* Fe3C4H6S3 [C2/m]: r2SCAN mean atomic volume 14.3 A^3/atom
* Cu₈Si [#216]: r2SCAN mean atomic volume 11.6 A^3/atom
* Ga₃In₄Co₃ [#229]: r2SCAN formation enthalpy 0.01 eV per atom
* BaAl₂O₇B₂ [#155]: derived from diffusion Monte Carlo on cohesion (with LDA's fixed nodes) and from the RPA on formation and cohesion (on r2SCAN's orbitals) RPA underestimation of the cohesive energy 0.28 eV per atom
* AlHg₃CuO₅ [#1]: r2SCAN+rVV10 mean atomic volume 13.7 A^3/atom
* Hg₂AuIrRh₂Y₂ (112) surface [#47]: r2SCAN+rVV10 surface formation energy 1.49 J/m^2
* Pd₁₄CoTi₄Sc [#123]: PBEsol shear modulus 99 GPa, E 254 GPa
* WMnO₄ [#109]: r2SCAN+U bulk elastic modulus 121 GPa [lab value: WMnO4 (P2/c): bulk modulus 131 GPa (single crystal, high-pressure single-crystal diffraction of Macavei and Schulz)]
* Sc₂Cd₂Ba₃P₂O₅ [#139]: r2SCAN ρ 5.64 g/cm^3, energy relative to competing phases -6 meV per atom, E_coh 5.16 eV per atom
* Nb₂ZrN₂ (101̄0) surface [#194]: r2SCAN work function 3.70 eV
* NiMnSc₆ [#38]: r2SCAN mean atomic volume 21.2 A^3/atom
* MoMn4C2 [Cmcm], (010) surface: r2SCAN work function 4.15 eV
* Bi₂S₅ [#4]: r2SCAN+rVV10 formation enthalpy -0.30 eV per atom
* ScPS₄ [#36]: r2SCAN total magnetic moment per atom 0.00 μB/atom
* Sn₂Nb₂Zr₃Si [#42]: r2SCAN mean atomic volume 19.9 A^3/atom
* Zr₃O [#65]: r2SCAN intrinsic resistivity at 300 K 25.3 uOhm cm